With HSE, we obtain for TlAg2RhCl8 (P2/m) a calculated bandgap of 1.30 eV. Calculations on RuSc2Ge2 (Immm) with HSE yield a calculated bandgap of 0.00 eV. Calculations on NiBaF5 (P212121) with HSE yield a calculated bandgap of 3.19 eV. With r²SCAN, we obtain for CuPdTi2 (Pmmm) a calculated bandgap of 0.00 eV. Calculations on GeS (P21/m) with HSE yield a calculated bandgap of 0.46 eV. Measurements on GeS (orthorhombic layered, Pnma) find a band gap of 1.69 eV (80 K, optical absorption). With HSE, we obtain for Na2LiP3O9·4H2O (P-1) a calculated bandgap of 7.11 eV. Calculations on Cu3MgY2Ge4 (P-4m2) with r²SCAN yield a calculated bandgap of 0.00 eV. With r2SCAN+rVV10, we obtain for C34H28N6O2 (P-1) a calculated bandgap of 3.23 eV. Calculations on W2MoTe2Se4 (P3m1) with HSE yield a calculated bandgap of 1.15 eV. Calculations on BaCuCm2O5 (P4/mbm) with r2SCAN+U yield a calculated bandgap of 1.61 eV. With HSE, we obtain for ZrPuRb2Se4 (P2/m) a calculated bandgap of 0.00 eV. Calculations on Cs2Li3GaO4 (Ibam) with GW (G0W0@r2SCAN) yield a calculated bandgap of 6.63 eV. With HSE, we obtain for AlAu2AgTe4 (I-42m) a calculated bandgap of 0.00 eV. Calculations on Co2La3O9 (Cc) with HSE yield a calculated bandgap of 1.90 eV. Calculations on Mo2Se3S (P3m1) with GW (G0W0@r2SCAN) yield a calculated bandgap of 1.17 eV. Calculations on Tl2SrP2O6 (C2/m) with HSE yield a calculated bandgap of 4.55 eV. Calculations on BiCr4Se8 (R-3m) with HSE yield a calculated bandgap of 0.00 eV. Calculations on Ru5CrTa2B2 (P4/mbm) with r²SCAN yield a calculated bandgap of 0.00 eV. Calculations on C9H13ClCuN2O3 (P21) with r2SCAN+rVV10 yield a calculated bandgap of 1.67 eV. Calculations on NbCu3O4 (I-42m) with HSE yield a calculated bandgap of 1.37 eV. With r2SCAN+rVV10, we obtain for C18H12O14Y2 (P-1) a calculated bandgap of 3.25 eV. With HSE, we obtain for TcPO5 (C2/c) a calculated bandgap of 1.22 eV. With HSE, we obtain for GaRb2BS4 (Fddd) a calculated bandgap of 3.94 eV. Calculations on PaP2S6 (P42/m) with HSE yield a calculated bandgap of 2.34 eV.